crystal & space group & system & method & remark & result & experiment \\
\hline
ordered Cd0.25Zn0.75S (11-20) surface & #160 & slab thickness = 7.7 Å & HSE06 & - & computed smallest direct gap 3.317 eV & Cd0.25Zn0.75S (alloy, P63mc): band gap 3.2 eV (film, optical absorption) \\
baryte (BaSO4) & - & (001) facet, slab thickness = 7.1 Å & PBEsol & - & electron affinity (EA) 1.39 eV & - \\
Hf2Te3 & #148 & neutral N_i, 30-atom host supercell & HSE06 & - & DOS within ~0.4 eV of EF 0.320 states/eV per atom & - \\
NiLi2O2 & - & thin film exposing the (0001) face, ca. 10 Å thick, outermost lithium exchanged for silver & HSE12 & - & magnetic moment per atom 0.40 μ_B/atom & - \\
ordered Zr0.8Ti0.2N & #166 & Hf_Zr (site 2 of 2), 25% Hf doping & revTPSS & - & DOS within ~0.4 eV of EF 0.348 states/eV per atom & - \\
Ru2Al3 & I4/mmm & Ag substituting for Al (next to 6 Al and 8 Ru), 1 in 15 & r²SCAN+SOC & - & DOS within ~0.4 eV of EF 0.320 states/eV per atom & - \\
Ag6TaNbS8 & P-4m2 & neutral Nb-on-Ag antisite (site 2 of 3), 32-atom cell, from the pure elements & r2SCAN & - & E_f 0.21 eV & - \\
WTa2C3 (001) surface & #139 & slab thickness = 19.8 Å & PBEsol & - & vacuum work function 4.01 eV & - \\
Co & #225 & Hf_Co, 6.25% Hf doping & r²SCAN+rVV10 & - & DOS within ~0.4 eV of EF 0.732 states/eV per atom; spin polarisation near the Fermi level -65.06 %; total spin magnetic moment of the cell 25.78 μB; largest on-site spin moment 2.024 μB & - \\
K3F2Br (010) surface & #71 & slab thickness = 13.1 Å & r²SCAN+SOC & - & E_vac − E_VBM 5.26 eV & - \\
AlV4MgC2 & #187 & - & PET-OMat-S (machine-learned potential) & - & bulk elastic modulus 130 GPa & - \\
GaFeV (110) surface & #107 & slab thickness = 6.0 Å & r2SCAN & - & surface energy per unit area 1.93 J/m^2 & - \\
Hf2Pt2S3Se5 & - & neutral S-on-Pt antisite in a sheet, 36-atom cell & r2SCAN & doubtful & electron affinity (EA) 5.00 eV & - \\
trigonal GdH3 & - & - & PBEsol & doubtful & spin polarisation near the Fermi level 2.59 % & - \\
15R-SiC & #160 & - & HSE06 & - & computed largest gap near EF 2.857 eV; computed electronic gap between occupied and empty levels 2.857 eV & band gap 3.02 eV (15R, 0 K, indirect) \\
antiperovskite InTi3N & - & Fe_In, substituted fraction x = 1/8 & PBEsol & doubtful & energy of substitution 0.18 eV & - \\
Pb2CaTe3 (010) surface & #71 & slab thickness = 6.4 Å & HSE12 & - & E_vac − E_VBM 4.94 eV & - \\
CuAuLi8 & I41/a & - & PBEsol & - & volume 15.6 Å^3/atom & - \\
NiMoTiHf & #216 & - & PBEsol & - & DOS within ~0.2 eV of EF 0.512 states/eV per atom; ⟨vF⟩ 3.375 10⁵ m/s; shear modulus (VRH average) 77.47 GPa; VRH Young's modulus 202.6 GPa; second-order elastic constant C11 287.6 GPa; second-order elastic constant C12 119.5 GPa & - \\
GaRuV & #107 & - & PET-OMat-S (machine-learned potential) & - & bulk elastic modulus 187 GPa & - \\
HfZr2CrN4 & I-4m2 & neutral Zr-on-Hf antisite, 32-atom cell & BLYP & - & DOS within ~0.4 eV of EF 0.398 states/eV per atom; spin polarisation near the Fermi level 25.55 %; total spin magnetic moment of the cell 11.49 μB; largest on-site spin moment 2.789 μB & - \\
Nb2Ta3Hf2C7 & #166 & Zr_Ta (site 1 of 2), 16.7% Zr doping & r2SCAN & - & DOS within ~0.4 eV of EF 0.271 states/eV per atom & - \\
geikielite (MgTiO3) & R-3 & Cd substituting for Ti, 12.5% Cd & PBEsol & - & total spin magnetic moment of the cell 2 μB; largest on-site spin moment 0.301 μB & - \\
LiNaPo & #129 & neutral V_Na, 24-atom host supercell & r2SCAN & - & computed largest gap near EF 1.948 eV; computed electronic gap between occupied and empty levels 0.000 eV & - \\
Ni3Ga2Al & P4/mmm & (110) surface, 8.1 Å film & v2-sregTM & - & DOS within ~0.2 eV of EF 0.511 states/eV per atom & - \\
Bi2Ba5OSe & #123 & Br_Se, substituted fraction x = 1/4 & mBEEF & doubtful: it includes the strain energy of another functional's geometry & energy of substitution 0.48 eV & - \\
4H hexagonal Ag (11-20) surface & - & slab thickness = 7.2 Å & SCC-DFTB (tight binding) & - & DOS within ~0.2 eV of EF 0.232 states/eV per atom & - \\
RhNbAs2 & #62 & - & r²SCAN+SOC & - & volume 16.3 Å^3/atom & - \\
Zr2TiVC4 & R3m & W substituting for V, 1 in 4 & rev-vdW-DF2 & - & DOS within ~0.4 eV of EF 0.287 states/eV per atom & - \\
CuSrO2 & #65 & - & PBEsol & - & DOS within ~0.4 eV of EF 0.210 states/eV per atom; shear modulus (VRH average) 71.01 GPa; VRH Young's modulus 178.6 GPa; isotropic Poisson ratio (VRH) 0.258; polycrystalline longitudinal elastic wave velocity vl 6.081 km s⁻¹; transverse acoustic velocity vT in polycrystalline form 3.474 km s⁻¹ & - \\
RhIrLaAs2 (100) surface & #129 & slab thickness = 6.5 Å & r2SCAN & - & DOS within ~0.2 eV of EF 0.626 states/eV per atom & - \\
CoLuO3 perovskite (100) surface & #62 & slab thickness = 10.8 Å & r2SCAN & - & electron affinity (EA) 4.73 eV & - \\